First-principles data

[HSE06] tetragonal TiNbAu [P4/nmm], external pressure of 16 GPa: volume = 15.8 Å³ per atom
[MACE-MPA-0 (machine-learned potential)] NiBiIn4 [P4/mmm]: volume = 26.5 Å³ per atom
[PBEsol] cubic YbAgSb [F-43m]: volume = 24.8 Å³ per atom; vs measured: YbAgSb (Pnma): volume 24.57 Å³/atom (diffraction)
[r2SCAN] In4NAs3 [Amm2]: volume = 24.8 Å³ per atom
[PBEsol] MgHfPtZn [F-43m], at 5 GPa: volume = 16.0 Å³ per atom
[r2SCAN] rhombohedral Rb3LuBr6 [R-3]: volume = 40.3 Å³ per atom
[PBEsol] monoclinic Li2PbGeSeS3 [Cm]: volume = 21.0 Å³ per atom
[r2SCAN+SOC] orthorhombic LaYRu2Co2B4 [C222], under uniaxial strain of -0.75% in the [100] direction: volume = 13.9 Å³ per atom
[r2SCAN] ErAl2 [P6/mmm]: volume = 20.2 Å³ per atom
[r2SCAN+D3(BJ)] SbNS2Cl6 [Immm], at 2 GPa: volume = 23.1 Å³ per atom; vs measured: SbNS2Cl6 (Immm) at ambient pressure: volume 26.22 Å³/atom (diffraction)
[PBEsol] fluorite calcium difluoride, relaxed from the fluorite structure: volume = 13.3 Å³ per atom; vs measured: volume 13.59 Å³/atom (diffraction)
[LDA] triclinic TiGeSn2S4Se4 [P1]: volume = 21.7 Å³ per atom
[rVV10] Mg3BN3 [P63/mmc], +1.5% biaxial strain in the (0001) plane: volume = 12.9 Å³ per atom; vs measured: unstrained Mg3BN3 (P63/mmc): volume 12.46 Å³/atom (diffraction)
[HSE06] tetragonal HfGeTe [P4/nmm]: volume = 21.2 Å³ per atom; vs measured: volume 21.22 Å³/atom (diffraction)
[LAK] rhombohedral SiSn [R-3m], under uniaxial strain of -0.5% in the [0001] direction: volume = 28.2 Å³ per atom
[r2SCAN+rVV10] trigonal Mg2HgZn3O6 [P3m1]: volume = 12.5 Å³ per atom